According to DFT-HSE06, MnCr2O4 [F-43m] (+2% biaxial strain in the (001) plane) has a net spin moment of 0.86 Bohr magnetons per atom. When unstrained MnCr2O4 (spinel, Fd-3m) is measured, the saturation moment per atom is 0.171 μB (net moment below Curie temperature, conical spiral structure).
At the r2SCAN+rVV10 level, MnPd [P4/mmm, #123] (at the lattice parameters of NiMn) shows a net spin moment of 2.22 Bohr magnetons per atom.
According to LAK, Mg3O4Sn [Pm-3m, #221] has an atomic volume of 11.9 Å³/atom.
According to PET-OMAD-S (machine-learned potential), CGe2Pb2 [Cm, #8] has an enthalpy of formation of 0.59 eV/atom.
At the DFT-PBEsol level, α-sodium iridate (+2.4% axial strain in the [010] direction) shows a near-Fermi-level density of states (DOS, window half-width ≈ 0.4 eV) of 0.479 states/eV per atom, a spin polarization near EF of -36.97 %, a max. atomic spin moment ms of 0.432 μB, a strain energy of 2.678 meV atom⁻¹ and a σ (uniaxial, tension positive) of 3.335 GPa. In experiments on Na2IrO3 (C2/m), the ordered moment is 0.22 μB (for Ir, at a low temperature, by neutron diffraction, on a single crystal).
At the DFT-r2SCAN level, a freestanding sheet of GeSSb2Te3 (remark: doubtful: the k-points may have missed a band edge, or a crossing of bands) shows a mh* (harmonic average over directions) of 0.241 m_e.
According to HSE06@PBE, famatinite Ga0.75Al0.25As (+3% axial strain in the [100] direction) has a computed bandgap energy of 1.30 eV. As measured, Ga0.75Al0.25As (alloy, F-43m) has a band gap of 1.81 eV (film, 300 K, direct, reflectivity).
At the DFT-r2SCAN level, BrPV2 [Amm2, #38] (at p = 5 GPa) shows a near-Fermi-level density of states (DOS, window half-width ≈ 0.4 eV) of 0.711 states/eV per atom.
According to DFT-PBEsol, RuZrN2 [P-6m2] has an atomic volume of 10.7 Å³/atom.
At the DFT-PBE level, ferrite (elemental iron) shows a cell parameter a of 2.829 angstrom, a theoretical density of 8.192 g/cm3 and a mean nearest-neighbor separation of 2.450 angstrom. Measurements on it find a = 2.866 Å (bcc, ferrite phase in carbon steel) and a density of 7.9 g/cm³ (99.95% pure).
According to r2SCAN+rVV10, Ga2NP [P-4m2, #115] (at p = 2 GPa) has an atomic volume of 15.1 Å³/atom.
At the DFT-PBE level, C2HfNb [P4/mmm, #123] shows a direction-averaged ρλ of 9.984 10⁻¹⁶ Ω m², a resistivity–mean free path product in the basal plane of 10.58 10⁻¹⁶ Ω m², a ρλ along the c-axis of 8.976 10⁻¹⁶ Ω m², a Poisson's ratio from the Hill-averaged bulk and shear moduli of 0.201, a longitudinal acoustic velocity (polycrystalline average) of 7.239 km/s and a transverse acoustic velocity vT in polycrystalline form of 4.428 km/s.
At the PBE+D3 level, wurtzite FH4N shows a C33 of 48.70 GPa, a C44 of 4.88 GPa, a Poisson's ratio from the Hill-averaged bulk and shear moduli of 0.419, a longitudinal acoustic velocity (polycrystalline average) of 6.439 km/s, a transverse acoustic velocity vT in polycrystalline form of 2.397 km/s and a ΘD (elastic) of 375.9 K.
At the DFT-r2SCAN level, ordered HgS0.2Se0.8 [R3m, #160] (+1% axial strain in the [0001] direction) shows an atomic volume of 29.1 Å³/atom.
According to mBJ, ordered Ta0.5Nb0.5P [C2, #5] (-1% biaxial strain parallel to (010)) has a computed bandgap energy of 0.00 eV.
According to DFT-PBE, O4VW [Cmmm, #65] (-0.5% axial strain in the [010] direction) has a net spin moment of 0.35 Bohr magnetons per atom.
According to DFT-PBE, Al3PAsSb [P3m1] has a theoretical density of 3.458 g/cm3, a mean nearest-neighbor separation of 2.469 angstrom, a cell parameter a of 4.113 angstrom, a lattice constant c of 10.11 angstrom and an average of the 4 shortest interatomic distances from the Al site of 2.525 angstrom.
According to DFT-PBE, Cu2NiPt [C2/m, #12] (+1.5% biaxial strain parallel to (010)) has a longest Ni bond length in the first coordination shell of 2.671 angstrom and an out-of-plane strain normal to (010) of -1.111 %.
According to DFT-PBEsol, B3N2P [Cm] (remark: doubtful) has a mh* (harmonic average over directions) of 0.555 m_e.
According to LDA (VWN), skutterudite LaOs4Sb12 has a computed bandgap energy of 0.00 eV. As measured, LaOs4Sb12 (Im-3) has a band gap of 0 eV (a metal, no gap).
According to PBEsol0, titania [Pnma, #62] has a computed bandgap energy of 5.19 eV. Experiment gives TiO2 (anatase, I41/amd) a band gap of 3.2 eV (bulk).
According to DFT-PBEsol, BaO6Ti3 [R32, #155] has a cell parameter a of 5.430 angstrom, a lattice constant c of 13.70 angstrom, a theoretical density of 5.366 g/cm3 and a mean nearest-neighbor separation of 2.006 angstrom.
According to DFT-PBE, In3AlO6 [R-3] (R3 order with 12% unlike pairs) has a theoretical density of 6.409 g/cm3, a mean nearest-neighbor separation of 2.054 angstrom, a cell parameter a of 5.364 angstrom and a lattice constant c of 29.16 angstrom.
According to PBE+U, NaMnZrO4 [Imma] has a cell parameter a of 6.039 angstrom, a lattice parameter b of 6.440 angstrom and a lattice constant c of 9.566 angstrom.
According to DFT-PBEsol, BaNa2S2 [P-3m1] (on the lattice of BaAg2S2) has a mean nearest-neighbor separation of 2.733 angstrom and an average of the 4 shortest interatomic distances from the Na site of 2.664 angstrom.
According to DFT-PBEsol, AlMg [R-3m, #166] (-2% axial strain in the [1-100] direction) (remark: without LO-TO splitting) has a top zone-centre optical mode of 306 cm^-1.
According to SevenNet-0 (machine-learned potential), AlInMgO4 [R3m, #160] (remark: without LO-TO splitting) has a top zone-centre optical mode of 669 cm^-1.
According to DFT-r2SCAN, defect chalcopyrite CdAl2S4 [I-4] (-1.2% biaxial strain in the (110) plane) has a strain energy of 1.969 meV atom⁻¹ and a mean in-plane stress σ∥ (positive = tensile) of -1.069 GPa.
At the DFT-PBE level, AlCo6Nb [P4/mmm, #123] shows a near-Fermi-level density of states (DOS, window half-width ≈ 0.2 eV) of 1.187 states/eV per atom, a spin polarization near EF of -28.71 % and a max. atomic spin moment ms of 0.768 μB.
According to DFT-PBEsol, zincblende aluminium arsenide [F-43m, #216] (-1.5% biaxial strain parallel to (001)) has a computed bandgap energy of 1.21 eV. Experimentally, unstrained AlAs (F-43m) has a band gap of 2.2 eV (0 K).
According to DFT-r2SCAN, C14 ScMn2 [P63/mmc] (remark: doubtful: it includes the strain energy of another functional's geometry) has an enthalpy of formation of 0.18 eV/atom.
At the DFT-PBEsol level, Mo3Ni [Pm-3m, #221] shows a cell parameter a of 3.830 angstrom, a theoretical density of 10.25 g/cm3 and a mean nearest-neighbor separation of 2.708 angstrom.